DFT results

AuTe2I (space group Pmma, no. 51), [001] axis strained uniaxially by +1.5%
functional: r2SCAN
average volume per atom: 32 Å³/atom
measured: unstrained AuTe2I (Pmma): volume 30.24 Å³/atom (diffraction)

TaNb2ZrN4 (space group R3m, no. 160)
functional: PET-MAD-S 1.6 (machine-learned potential)
min. optical phonon freq. at Γ (imag. as negative): 92.59 cm^-1

body-centered cubic tantalum
functional: LDA
N(E) within ~0.2 eV of E_F: 1.369 states/eV per atom
Fermi velocity averaged over the Fermi surface: 5.914 10⁵ m/s

CoCu (space group P-6m2, no. 187)
functional: r2SCAN
N(E) within ~0.2 eV of E_F: 0.534 states/eV per atom
Fermi velocity averaged over the Fermi surface: 5.227 10⁵ m/s
spin polarisation in the vicinity of the Fermi level: -46.63 %
largest on-site spin moment: 1.853 μ_B

HfNiGe (space group F-43m), -1% biaxial strain in the (001) plane
functional: GW (G0W0 from PBE)
computed minimum direct band gap: 1.914 eV

TaMo3S8 (space group Pmm2, no. 25)
functional: r2SCAN+D3(BJ)
longest Ta bond length in the first coordination shell: 2.443 Å

KHAs2O6 (space group P21/c, no. 14)
functional: PBE
average volume per atom: 14 Å³/atom
measured: volume 13.29 Å³/atom (293 K, diffraction)

8H-SiC (space group P63mc)
functional: SevenNet-l3i5 (machine-learned potential)
average volume per atom: 10 Å³/atom
measured: volume 10.34 Å³/atom (8-layer polytype, diffraction)